crystal  symmetry  method  V/N [Å^3/atom]  lab value
Rh2Ni2Cu3  #12  DFT-r2SCAN  12  -
Ba2MoO4  #139  DFT-r2SCAN  16  -
MnPt4Co4  #139  DFT-PBEsol  13  -
ScNbGe  #129  DFT-PBEsol  18  -
BaSrLa2Ni2O8  #38  DFT-PBEsol  13  -
Ag3Hg2In3Te2Se6  P1  r2SCAN+D4  29  -
Eu2O2S  P-3m1  SevenNet-0 (machine-learned potential)  18  -
Rb2SrZn2S4  C2/m  DFT-PBEsol  26  -
KGdPdO3  #12  PET-OMat-S (machine-learned potential)  16  volume 15.04 Å³/atom (294 K, diffraction)
Na2ThAs2  P-3m1  DFT-HSE06  26  -
Sc2HfTiIr3  Cm  DFT-r2SCAN  18  -
Hf3Se2  #139  rVV10  22  -